Simulation summary

Crystal	Space group	Method	Volume [Å³/atom]	experimental value
RbOs₂O₆ beta-pyrochlore	-	vdW-DF3-opt2	14	volume 14.34 Å³/atom (2 K, diffraction)
delafossite CuGaO₂	-	LAK	11	volume 11.32 Å³/atom (diffraction)
monoclinic WAl₄	Cm	LAK	16	-
CeRhAs	Pnma	vdW-DF3-opt2	20	volume 19.92 Å³/atom (diffraction)
shandite-type Co₃Sn₂S₂	-	MS2	16	volume 15.54 Å³/atom (diffraction)
Pd2ZrGa	Fm-3m	AM05	16	-
Ba3Dy2P4S16	Pbcn	revPBE	27	volume 24.72 Å³/atom (293 K, diffraction)
orthorhombic NaFeO₂	Pna2₁	GGA-PBEsol	13	volume 13.60 Å³/atom (diffraction)